First-principles data

formula & symmetry & system & experimental value & theory & result \\
\hline
CuAl2AsSe2 & I-4m2 & - & - & DFT-r2SCAN & shear modulus G 35 GPa; Young's modulus 90 GPa \\
CuFeO2 & Pna21, no. 33 & - & CuFeO2 (3-layer polytype, R-3m): bulk modulus 156 GPa (powder, high-pressure XRD to 10 GPa) & r2SCAN+U & bulk modulus 87 GPa \\
NbIr2B2 & C2/m, no. 12 & - & - & r2SCAN, with independent particles & k_film(193 nm) 2.14; film refractive index at 193 nm 2.00; thickness giving an optical density (OD) of 3 at a wavelength of 193 nm 49 nm \\
chalcopyrite CuBSe2 & I-42d & carriers: holes & - & a model fitted to full electron-phonon transport (PBEsol, on bands fitted to HSE06's, with spin-orbit coupling) & peak directionally averaged thermoelectric power factor for holes, predicted by a model fit to full matrix elements 30 μW/(cm K²) \\
Mn2HF3 & C2/m, no. 12 & - & - & r2SCAN+U & magnetic moment per atom 0.00 μ_B/atom \\
Ge3Si2As & R-3m, no. 166 & - & - & r2SCAN+D4 & magnetic moment per atom 0.00 μ_B/atom \\
YBi3Te6 & R-3m & (0001) surface & - & r2SCAN+rVV10 & specific surface energy 0.14 J/m² \\
LiTaSe2 & R3m, no. 160 & - & - & r2SCAN+rVV10 & shear modulus G 54 GPa; Young's modulus 131 GPa \\